Computed values

formula; symmetry; case; theory; remark; result; experimental value
yttrium orthoferrite (YFeO3); Pm-3m; -; PBE; -; net spin moment 0.54 Bohr magnetons per atom; -
AuIn; P4/mmm; -; PBEsol+D3(BJ); doubtful: it includes the strain energy of another functional's geometry; E_f -0.12 eV/atom; AuIn (phase not stated): formation enthalpy = -10.8 kcal/mol, or -0.234 eV/atom (298.15 K)
silver thiogallate (AgGaS2); Amm2; -; PBEsol; -; E_f -0.39 eV/atom; AgGaS2 (I-42d): formation enthalpy = -302.8 kJ/mol (298 K, EMF)
zinc-blende SiGe; -; -; MS2; -; cell volume per atom 21.4 Å^3/atom; -
PtNi3Al4; P4/mmm; -; PBEsol; -; E_f -0.73 eV/atom; -
WMoS6; Pmma; -; PBE; -; "volumetric mass density 2.984 g/cm^3; average nearest-neighbor distance 2.220 Å; cell parameter a 8.975 Å; unit cell dimension b 8.979 Å; cell parameter along the c axis 6.521 Å; average distance from the S site to its first coordination shell 2.284 Å"; -
niobium diselenide (NbSe2); -; two-dimensional structure, ε_yy = +1.5%, other strain components zero, y in-plane and ⊥ shortest lattice vector; PBE; -; WF 5.56 eV; -
HfSnO4; Cmmm; -; LDA; -; total (electronic + ionic) dielectric constant 17.2; -
Sb; Im-3m; -; revPBE; -; "average DOS within approximately ±0.2 eV of the Fermi level 0.637 states/eV per atom; average Fermi velocity 13.89 10⁵ m/s"; -
Zn5SSe2Te2; Imm2; -; r2SCAN; -; "volumetric mass density 5.281 g/cm^3; average nearest-neighbor distance 2.476 Å; cell parameter a 4.107 Å; unit cell dimension b 4.107 Å; cell parameter along the c axis 28.78 Å; ⟨d_NN⟩ (Zn site, 4-fold coordination) 2.510 Å"; -
Cu2CdSnTe2S2; Fmm2; ε_biax = +3% in the (001) plane; r2SCAN; -; cell volume per atom 26.0 Å^3/atom; -
Rb2TaNbO6; Pm; -; BLYP; doubtful: it includes the strain energy of another functional's geometry; E_f -2.69 eV/atom; -
MoSeTe; R3m; -1% biaxial strain in the (0001) plane; PET-OMat-S+D3(BJ) (machine-learned potential); -; "E(ε) − E(0) 2.761 meV per atom; ⟨σ_∥⟩ (tension positive) -1.939 GPa"; -
Mn3CuZn4; Im-3m; -3% biaxial strain in the (111) plane, other dimensions held; PBE; -; net spin moment 0.00 Bohr magnetons per atom; -
Li2MnNbO4; Imma; +1.5% biaxial strain in the (010) plane; PBE; -; cell volume per atom 10.3 Å^3/atom; -
InGaN2; I-42d; -; PBEsol; doubtful: it includes the strain energy of another functional's geometry; total-energy difference E − E_R-3m -291.4 meV per atom; -
Ti5C2N3; I4/mmm; uniaxially strained by +1.5% along [001]; PET-OMat-S (machine-learned potential); -; "E(ε) − E(0) 2.997 meV per atom; tension-positive uniaxial stress 6.307 GPa"; -
Mg2GaAl3O8; Cm; uniaxially strained by +2.4% along [010]; LDA; -; calculated band gap E_g 3.33 eV; -
Ca2N; R-3m; -; PBE+D3(BJ); -; cell volume per atom 23.0 Å^3/atom; volume = 24.02 Å³/atom (298 K, diffraction)
cubic perovskite STO; -; -; LDA; without LO-TO splitting; top zone-centre optical mode 559 cm⁻¹; highest zone-centre phonon = 544 cm⁻¹ (cubic perovskite, single crystal, 300 K, infrared ellipsometry)
β-silicon nitride; P63/m; +2.25% [0001] uniaxial strain, lateral dimensions fixed; non-SCC DFTB (tight binding); -; lowest q = 0 optical phonon frequency ν_opt (minus sign if imaginary) 138.2 cm⁻¹; -
Ag2Ga; P-62m; -; PBEsol; -; E_f -0.08 eV/atom; -
Mg5ZnO6; P2/m; -; PBE; -; "cell parameter a 5.219 Å; unit cell dimension b 3.016 Å; cell parameter along the c axis 7.381 Å; volumetric mass density 4.043 g/cm^3; average nearest-neighbor distance 2.121 Å; interaxial angle β in the conventional cell 90.02 deg"; -
Bi2P2S3; R-3m; -; PBEsol; -; "volumetric mass density 6.512 g/cm^3; average nearest-neighbor distance 2.683 Å; cell parameter a 3.418 Å; cell parameter along the c axis 43.54 Å; average distance from the S site to its first coordination shell 2.445 Å"; -